Calculated properties

| crystal | space group | case | measured | method | remark | top zone-centre optical mode [cm^-1] |
|---|---|---|---|---|---|---|
| NbNiGe | P4/nmm | - | - | GGA-PBEsol | without LO-TO splitting | 302 |
| Hf₂LaKO₆ | No. 12 | - | - | GGA-PBEsol | without LO-TO splitting | 766 |
| fluorite-type NiSi₂ | - | - | - | GGA-PBEsol | without LO-TO splitting | 331 |
| Al₃Au₅PdZr₃ | No. 44 | - | - | PET-OMat-S (machine-learned potential) | without LO-TO splitting | 226 |
| C₂N₂ | No. 61 | at 2 GPa | C2N2 (Pbca) at ambient pressure: highest zone-centre phonon = 2340 cm⁻¹ (20 K, Raman spectroscopy) | r²SCAN+D3(BJ) | without LO-TO splitting | 2410 |
| V5Ni | Cmmm | at 4.5 GPa | - | r²SCAN | without LO-TO splitting | 317 |
| VSi2 | Cmcm | on the lattice of TiSi2 | - | HSE | without LO-TO splitting | 405 |
| KCsAsH | No. 156 | - | - | HSE | without LO-TO splitting | 1978 |